{"compound": "AgPS", "space_group": "Pnma, orthorhombic", "method": "PBEsol", "V/N [Å³ per atom]": 20.1}
{"compound": "NbIrCo2", "space_group": "P4/mmm", "system": "+0.8% biaxial strain in the (110) plane", "method": "r2SCAN", "V/N [Å³ per atom]": 13.0}
{"compound": "TiIrAgAl6", "space_group": "P4mm, tetragonal", "method": "MS-PBEl", "V/N [Å³ per atom]": 18.4}
{"compound": "HfZrO4", "space_group": "I-4m2, tetragonal", "system": "at 2.5 gigapascals", "method": "r2SCAN", "V/N [Å³ per atom]": 13.9}
{"compound": "KAuTe", "space_group": "P63/mmc", "measured": "volume = 30.36 Å³/atom (diffraction)", "method": "PBEsol+D3(BJ)", "V/N [Å³ per atom]": 28.2}
{"compound": "rock-salt ScN", "space_group": "Fm-3m", "measured": "volume = 10.94 Å³/atom (diffraction)", "method": "LDA", "V/N [Å³ per atom]": 10.9}
{"compound": "Pb2CdO2Cl2", "space_group": "C2/m, monoclinic", "method": "rVV10", "V/N [Å³ per atom]": 22.1}
{"compound": "Nb5Ag", "space_group": "Cmmm, orthorhombic", "system": "uniaxial strain ∥ [100]: -3%", "method": "r2SCAN", "V/N [Å³ per atom]": 17.7}
{"compound": "rutile SnO2", "measured": "volume = 11.92 Å³/atom (diffraction)", "method": "MACE-MPA-0 (machine-learned potential)", "V/N [Å³ per atom]": 12.5}
{"compound": "SiPtO4", "space_group": "P2/m, monoclinic", "method": "r2SCAN", "remark": "doubtful", "V/N [Å³ per atom]": 9.4}
{"compound": "YInGa2N4", "space_group": "I-4", "method": "PBEsol", "V/N [Å³ per atom]": 13.8}
{"compound": "In2GeO", "space_group": "R-3m, rhombohedral", "method": "PBEsol", "V/N [Å³ per atom]": 18.9}
{"compound": "Ta2CrMn2Co", "space_group": "C2/m, monoclinic", "method": "vdW-DF2", "V/N [Å³ per atom]": 13.9}
{"compound": "rhombohedral InSe", "system": "at 4.5 gigapascals", "method": "LDA", "V/N [Å³ per atom]": 25.2}
{"compound": "BaAuAs2", "space_group": "Cmcm, orthorhombic", "method": "optB88-vdW", "V/N [Å³ per atom]": 26.2}
{"compound": "AuAgCu2", "space_group": "P4/mmm, tetragonal", "method": "LDA", "remark": "doubtful: it relaxed to a cell whose proportions differ from the given one's by over 8%", "V/N [Å³ per atom]": 13.7}